Task: estimate the PET-OMat-S (machine-learned potential) result for Li4Zn4As3P [P-43m].
Answer: formation enthalpy -0.53 eV atom⁻¹

Q: What does GGA-PBEsol give for rock-salt YSe?
A: The cell length a is 5.683 angstrom, the calculated density is 6.075 g/cm3, the mean nearest-neighbor separation is 2.841 angstrom and the Y–neighbour distance averaged over the 6 closest atoms is 2.841 angstrom.
In experiments on it, a = 5.711 Å.

Q: What does PBE+D3(BJ) give for a neutral Se vacancy in WSSe [P-6m2] (24-atom cell, from the pure elements)?
A: The defect formation energy is 2.85 eV.

Task: estimate the WC result for niobium incorporated on the titanium sublattice in pyrochlore La₂Ti₂O₇ (1 in 8) (remark: doubtful: the moment doesn't fit the electron count, so bands are partly filled on this k-mesh).
Answer: net spin magnetic moment per cell 0.865 μ_B and maximum site-projected spin moment 0.359 μ_B

Task: estimate the GGA-PBEsol result for the (11-20) surface of CrMoCN [P-6m2] (4.2 Å film) (remark: doubtful).
Answer: work function φ 4.24 eV

Task: estimate the PET-MAD-S 1.6 (machine-learned potential) result for a (110)-oriented Ni₂AuBi surface [Fm3̄m] (8.9 Å film).
Answer: γ_surf 0.53 J m-2

Task: estimate the LAK result for Al substituting for Si (site 3 of 5) in SnSi5C3Ge3 [Pm] (20% Al) (remark: doubtful: the average over energy may be far from the value at the Fermi level itself, and can even change the other way).
Answer: average DOS within approximately ±0.4 eV of the Fermi level 0.069 states/eV per atom

Q: What does GGA-PBE give for a neutral interstitial carbon atom in hexagonal close-packed Ti (36-atom cell, from the pure elements)?
A: The defect formation energy is -1.73 eV.

Task: estimate the optB88-vdW result for CoRhCu₂Al₈ [P422] (remark: doubtful: it includes the strain energy of another functional's geometry).
Answer: formation enthalpy -0.36 eV atom⁻¹

Q: What does GGA-PBEsol give for a neutral vacant oxygen site (3-fold site) in Ti₃N₂O₃ [Cmcm] (48-atom cell, from the pure elements)?
A: The defect formation energy is 4.95 eV.

Q: What does optB88-vdW give for a (001)-oriented rock-salt ZrN surface (20.5 Å film)?
A: The average DOS within approximately ±0.2 eV of the Fermi level is 0.346 states/eV per atom.

Q: What does GGA-PBEsol give for a (112̄0)-oriented SnSi₃ surface [R3m] (4.0 Å film, hydrogen-capped)?
A: The CBM depth below vacuum is 3.06 eV.

Task: estimate the SevenNet-l3i5 (machine-learned potential) result for a neutral vacant barium site in Ba₂TiSnO₆ [Amm2] (30-atom cell, from the pure elements).
Answer: defect formation energy 8.33 eV

Task: estimate the LDA result for SnSi3O8 [Pmmm] (remark: doubtful: it includes the strain energy of another functional's geometry).
Answer: formation enthalpy -2.65 eV atom⁻¹

Q: What does PET-OMat-S (machine-learned potential) give for a neutral vacant lead site in PbF₂ [R3̄m] (under -3% of biaxial strain in the (111) plane, 24-atom cell, Pb-rich)?
A: The defect formation energy is 5.23 eV.

Task: estimate the MACE-MPA-0 (machine-learned potential) result for a neutral interstitial hydrogen atom in rock-salt SnSe (32-atom cell, Se-rich).
Answer: defect formation energy 1.05 eV